Simulation summary

formula & space group & system & method & remark & result & measured \\
\hline
cubic manganese mercury boride Mn$_{8}$Hg$_{4}$B & Fd$\bar{3}$m & - & DFT-PBE & - & V/N 18.2 Å³/atom & - \\
rhombohedral GaBP$_{2}$ & R3m & - & DFT-PBE & - & directionally averaged hole effective mass (harmonic mean) 0.262 mₑ & - \\
MoAs & I41md & on the lattice of TaAs & DFT-PBEsol & without LO-TO splitting & maximum zone-center phonon frequency (no LO-TO splitting) 251 cm-1 & - \\
CaCu5-type LaCo5 & P6/mmm & -1% biaxial strain in the (0001) plane & DFT-PBE & - & V/N 14.3 Å³/atom & unstrained LaCo5 (P6/mmm): volume 14.96 Å³/atom (diffraction) \\
Li5VP2O9 & I4/mcm & -0.5% biaxial strain in the (100) plane & DFT-PBE & - & magnetic moment per atom 0.12 μB per atom & - \\
monoclinic palladium platinum bromide PdPtBr$_{4}$ & Pc & - & DFT (LDA) & - & calculated bandgap energy 0.56 eV & - \\
InGaSb2 & P3m1 & - & DFT-PBE & without LO-TO splitting & maximum zone-center phonon frequency (no LO-TO splitting) 194 cm-1 & - \\
hexagonal indium sulfide InS & P6$_{3}$/mmc & under an applied pressure of 1.5 GPa & DFT (LDA) & - & electronic density of states near the Fermi level (within about 0.2 eV) 0.457 states/eV per atom; average Fermi velocity 5.767 10⁵ m/s; relative enthalpy ΔH vs. the C2/m polymorph 234.7 meV atom⁻¹ & - \\